Formula, Space group, Case, lab value, Method, Remark, Result
wurtzite MgO, P63mc, on the lattice of ZnO, "unstrained MgO (NaCl type, Fm-3m): band gap 8.0 eV", HSE03, -, theoretical Eg 5.05 eV
ScBiFe2O6, "R3, no. 146", -, -, DFT (PBEsol), -, DOS at the Fermi level 0.578 states/eV per atom; spin polarisation in the vicinity of the Fermi level -100 %; largest atomic spin magnetic moment 3.561 Bohr magnetons
BaCrSb2, "I4/mmm, no. 139", -, -, DFT-LDA, -, magnetization M 0.00 μ_B/atom
Mg2AsBr, "R-3m, no. 166", +0.5% equibiaxial strain in (10-10), -, PET-OMAD-S (machine-learned potential), -, strain energy Es 0.166 meV atom⁻¹; mean in-plane stress (negative in compression) 0.268 GPa
hcp Zn, P63/mmc, -, -, DFT (PBEsol), -, wavenumber of the lowest-lying optical phonon at the Brillouin zone centre (negative if imaginary) 71.29 cm⁻¹
Ga3AlN4, P3m1, "+1% biaxial strain in the (0001) plane, other dimensions held", -, DFT (PBEsol), -, reciprocal of the direction-averaged inverse hole effective mass 0.482 m_0
trigonal Se, -, -3.6% equibiaxial strain in (10-10), "unstrained Se (hexagonal (grey, metallic), P3121): static permittivity 8.5 (at 3.3 cm wavelength)", PBE+D3(BJ), doubtful, total (electronic + ionic) dielectric constant 24.8
WS3, "P4/nmm, no. 129", at 0.5 GPa, -, DFT-LDA, -, cell volume per atom 26.7 Å^3/atom
NbAs, "P-6m2, no. 187", -, "NbAs (body-centred tetragonal, non-centrosymmetric (C4v), I41md): highest zone-centre phonon 275 cm⁻¹ (single crystal, 300 K, Raman spectroscopy)", DFT (PBEsol), without LO-TO splitting, highest-frequency Γ mode without LO–TO splitting 265 cm⁻¹
Ge2SSe, "R-3m, no. 166", -, -, DFT (PBEsol), -, lattice parameter along the a axis 3.856 Å; c-axis lattice parameter 18.87 Å; calculated density 5.255 g cm⁻³; average nearest-neighbor distance 2.706 Å
Na6CdI8, "Fm-3m, no. 225", -, -, DFT (PBEsol), -, "theoretical direct gap Eg,dir 2.571 eV"
Ga4N3Sb, "P3m1, no. 156", at 2 GPa, -, r²SCAN+rVV10, -, DOS within ~0.2 eV of EF 0.133 states/eV per atom
TaWS2Te2, "P-6m2, no. 187", -, -, rev-vdW-DF2, -, DOS within ~0.2 eV of EF 0.613 states/eV per atom
LuIn3, "Pm-3m, no. 221", at the lattice parameters of LaIn3, -, r2SCAN meta-GGA, doubtful, DOS within ~0.2 eV of EF 0.404 states/eV per atom; average vF 8.175 10⁵ m/s
InAlP2, "P3m1, no. 156", -, -, CHGNet 0.3.0+D3(BJ) (machine-learned potential), -, cell volume per atom 22.3 Å^3/atom
ceria (CeO2), Fm-3m, +1.5% shear strain between [110] and [001], "unstrained CeO2 (Fm-3m): electronic permittivity 5.31 (single crystal, transmissivity and reflectivity); unstrained CeO2 (cubic, Fm-3m): refractive index 2.2 (at 5000 nm)", DFT (PBE), -, "wavenumber of the lowest-lying optical phonon at the Brillouin zone centre (negative if imaginary) 252.9 cm⁻¹; relative permittivity εr (electronic contribution, averaged over directions) 7.947; directionally averaged long-wavelength refractive index 2.819"
RhCu, "Cm, no. 8", -, -, DFT (PBEsol), doubtful: it includes the strain energy of another functional's geometry, ΔHf 0.08 eV per atom
TiSnS4, "P3m1, no. 156", at 1.5 GPa, -, PBE+D3(BJ), -, lattice parameter along the a axis 3.508 Å; c-axis lattice parameter 11.16 Å; calculated density 4.115 g cm⁻³; average nearest-neighbor distance 2.487 Å; shortest Ti–neighbor distance in the first coordination shell 2.437 Å; maximum distance from Ti to its first-shell neighbors 2.443 Å
RuNiSi2, "P4/mmm, no. 123", -, -, DFT (PBEsol), -, wavenumber of the lowest-lying optical phonon at the Brillouin zone centre (negative if imaginary) 127.7 cm⁻¹
W2MoO9, P-3m1, +3.6% biaxial strain in the (0001) plane, -, HSE06@PBE, -, theoretical Eg 1.82 eV
half-Heusler TaFeSb, -, -, -, DFT (PBEsol), -, conduction-band effective mass 0.34 m_0
B2 SrCd, -, -, -, SevenNet-l3i5 (machine-learned potential), -, aggregate compressional wave velocity VP 2.926 km s⁻¹; polycrystalline transverse sound velocity 1.714 km s⁻¹; Debye characteristic temperature from elastic data 174.8 K
MgNiV4O8, "Cc, no. 9", -, -, PBE+U, -, "theoretical k-mesh bandgap (can be wider than the actual bandgap, values under 0.1 eV given as 0) 1.86 eV"
Zn2SSe, P3m1, P3m1 order with 12% unlike pairs, -, DFT (PBE), -, cell volume per atom 21.9 Å^3/atom
RuCu4Al7, "Pmmm, no. 47", -, -, DFT-LDA, -, DOS within ~0.4 eV of EF 0.376 states/eV per atom
Si2CGe, Pmn21, +1.5% biaxial strain in the (001) plane, -, TPSS, -, theoretical Eg 0.00 eV
La4SbAs3, Pm-3m, -, -, PET-MAD-S 1.6 (machine-learned potential), without LO-TO splitting, highest-frequency Γ mode without LO–TO splitting 164 cm⁻¹
Rb2HgBiF6, "Fm-3m, no. 225", -, -, DFT (PBEsol), -, ΔHf -2.20 eV per atom
TaTi3Si4, "Pmmm, no. 47", -, -, PET-OMAD-S (machine-learned potential), -, cell volume per atom 14.6 Å^3/atom
Ba2ZrSnO6, "P4/mmm, no. 123", +1% [100] uniaxial strain, -, DFT (PBEsol), -, "strain energy Es 1.044 meV atom⁻¹; σ (uniaxial, tension positive) 2.534 GPa"
In3GaSe2S2, "P3m1, no. 156", "under biaxial strain of +4.5% in the (0001) plane, other dimensions fixed", -, PET-MAD-S 1.6+D3(BJ) (machine-learned potential), -, strain energy Es 32.07 meV atom⁻¹; mean in-plane stress (negative in compression) 3.913 GPa
TiNbSi4, "Amm2, no. 38", at the lattice parameters of TiVSi4, -, DFT (PBE), -, theoretical Eg 0.00 eV